Q: What does r²SCAN give for NiPtSi2 [Pmc21] (biaxially strained by -2.25% in the (001) plane, cell otherwise fixed)?
A: The computed band gap is 0.00 eV.

Q: What does HSE06 give for Bi2Te2S [R-3m] (ε_biax = -0.8% in the (0001) plane)?
A: The computed band gap is 0.52 eV.
As measured, unstrained Bi2Te2S (R-3m) has a band gap of 0.22 eV (polycrystal, from the Seebeck coefficient against temperature).

Task: estimate the PBEsol result for ZrHfCN [P3m1] (uniaxial [1-100] strain of +2.4%).
Answer: computed band gap 0.00 eV

Q: What does HSE06@PBE give for AlInO3 [R3c] (uniaxial [1-100] strain of +1.5%)?
A: The computed band gap is 3.96 eV.

Q: What does LDA give for ordered Si2.5Ge0.5C2 [Imm2] (ε_biax = -0.75% in the (001) plane)?
A: The computed band gap is 0.00 eV.

Q: What does HSE06 give for MgSiNSb [P3m1] (-2% uniaxial strain along [0001])?
A: The computed band gap is 0.98 eV.

Q: What does PBE give for chalcopyrite copper gallium disulfide [I-42d]?
A: The computed band gap is 0.68 eV.
In experiments on CuGaS2 (I-42d), the band gap is 2.43 eV (chalcopyrite, 300 K).

Task: estimate the r²SCAN+D3(BJ) result for Cd2STe [P3m1].
Answer: computed band gap 0.50 eV

Task: estimate the PBEsol result for cubic perovskite lithium barium hydride.
Answer: computed band gap 2.04 eV

Q: What does PBE0@PBE give for CsKMgSe2 [P-4m2] (on the lattice of CsKMgTe2)?
A: The computed band gap is 2.53 eV.

Q: What does r²SCAN give for hexagonal molybdenum phosphide (ε_biax = -2% in the (10-10) plane)?
A: The computed band gap is 0.00 eV.
Experimentally, unstrained MoP (P-6m2) has a band gap of 0 eV (a metal, no gap).

Task: estimate the r²SCAN result for ZrSnS4 [P3m1].
Answer: computed band gap 1.35 eV

Task: estimate the PBE result for BaTiO3 [Amm2] (-1% biaxial strain in the (100) plane).
Answer: computed band gap 2.00 eV
When BaTiO3 (P4mm) is measured, the band gap is 3.3 eV (n-type).

Task: estimate the GW (G0W0 from LDA) result for rutile germania (under 2.5 GPa).
Answer: computed band gap 3.83 eV
Experimentally, GeO2 (rutile, P42/mnm) at ambient pressure has a band gap of 4.68 eV (10 K, optical absorption).

Task: estimate the HSE06 result for a two-dimensional structure of tungsten disulphide (WS2) (uniaxial Δa/a0 = +1%, with a the shortest lattice vector).
Answer: computed band gap 2.23 eV

Q: What does PBE0 give for ordered Hg0.5Zn0.5S [P63mc]?
A: The computed band gap is 1.83 eV.

Task: estimate the revTPSS result for Zr2LaKO6 [I-42m] (ε_biax = -0.8% in the (001) plane).
Answer: computed band gap 3.84 eV

Q: What does PBE give for BiZn3 [I4/mmm] (same cell size and shape as Zn3Sn)?
A: The computed band gap is 0.00 eV.

Task: estimate the HSE06+D3(BJ)-ATM result for SnAl4O8 [C2/m] (ε_biax = +1.5% in the (001) plane).
Answer: computed band gap 5.25 eV

Task: estimate the RPBE result for Ti2SiGe [C2/m] (+2.4% biaxial strain in the (001) plane).
Answer: computed band gap 0.00 eV

Q: What does HSE06@PBE give for 2H-gallium(III) arsenide?
A: The computed band gap is 1.23 eV.
When GaAs (phase not stated) is measured, the band gap is 1.42 eV (approximate, undoped).

Task: estimate the revPBE+D3(BJ) result for Ag3Au [P63/mmc].
Answer: computed band gap 0.00 eV

Task: estimate the PBEsol result for ZrW3GeSi7 [I4mm] (same cell size and shape as W3MoGeSi7).
Answer: computed band gap 0.00 eV

Q: What does rVV10 give for Ge2SbInTe5 [P3m1] (P3m1 chemical order, 10% hetero-pairs)?
A: The computed band gap is 0.00 eV.

Q: What does PBEsol give for ZrCuLa2S6 [Fm-3m]?
A: The computed band gap is 0.00 eV.

Task: estimate the r²SCAN+rVV10 result for ordered GeS0.5Se0.5 [Pm] (ε_biax = +1% in the (001) plane).
Answer: computed band gap 1.32 eV
When unstrained GeS0.5Se0.5 (alloy, Pnma) is measured, the band gap is 1.28 eV (optical absorption).

Q: What does HSE06 give for SnSi2 [I-4m2]?
A: The computed band gap is 0.83 eV.

Task: estimate the PBE result for ZrCo6SiGe5 [P6mm] (under 2.5 GPa).
Answer: computed band gap 0.00 eV

Task: estimate the HSE06@PBE result for MoK3I6 [Fm-3m].
Answer: computed band gap 2.78 eV

Q: What does HSE06@PBE give for ordered HfS0.5Se1.5 [P-3m1]?
A: The computed band gap is 1.02 eV.
In experiments on HfS0.5Se1.5 (alloy, P-3m1), the band gap is 1.35 eV (300 K, optical absorption edge).

Q: What does PBE0 give for ordered In0.25Ga0.75Te0.25Se0.75 [P3m1] (ε_biax = -1.5% in the (0001) plane)?
A: The computed band gap is 2.12 eV.

Task: estimate the MS2 result for Li3SbAs2Cl2 [Fmm2] (under 3 GPa).
Answer: computed band gap 0.00 eV